DFT results

Q: What does r2SCAN give for Cd₂SSe (P3m1, No. 156)?
A: The atomic volume is 27.2 Å³/atom.

Q: What does CHGNet 0.3.0 (machine-learned potential) give for rhombohedral TaBiBa₂O₆ (under 3 GPa pressure)?
A: The atomic volume is 15.9 Å³/atom.

Q: What does EAM (force field) give for Cu₈Ag (P3̄1m, No. 162)?
A: The atomic volume is 12.6 Å³/atom.

Task: estimate the MACE-MPA-0 (machine-learned potential) result for AlCuS₂ (P6₃/mmc, No. 194).
Answer: atomic volume 18.7 Å³/atom
In experiments on AlCuS2 (I-42d), the volume is 18.57 Å³/atom (diffraction).

Task: estimate the r2SCAN result for In₃P₂As (P4̄m2, No. 115) (P4̄m2-ordered, unlike-pair fraction 44%).
Answer: atomic volume 26.6 Å³/atom

Q: What does MACE-MPA-0 (machine-learned potential) give for FeTl₂BiO₆ (R3, No. 146) (remark: not the ground state)?
A: The atomic volume is 14.3 Å³/atom.

Q: What does HSE06 give for Ru₂NpSi₂ (I4/mmm, No. 139)?
A: The atomic volume is 16.7 Å³/atom.
Measurements on it find a volume of 16.33 Å³/atom (diffraction).

Q: What does PBEsol give for CuAu6Al (P4/mmm)?
A: The atomic volume is 16.0 Å³/atom.

Q: What does PBEsol give for RuCoCaGe₂ (F222, No. 22) (ordered I4̄m2 structure)?
A: The atomic volume is 16.8 Å³/atom.

Task: estimate the r2SCAN result for TiCaCl₆ (R3̄, No. 148).
Answer: atomic volume 25.3 Å³/atom

Q: What does PBEsol give for Cu₄Ni₃Co (P4̄m2, No. 115)?
A: The atomic volume is 10.8 Å³/atom.

Task: estimate the r2SCAN result for BiPbAu₆ (Pmm2, No. 25).
Answer: atomic volume 21.1 Å³/atom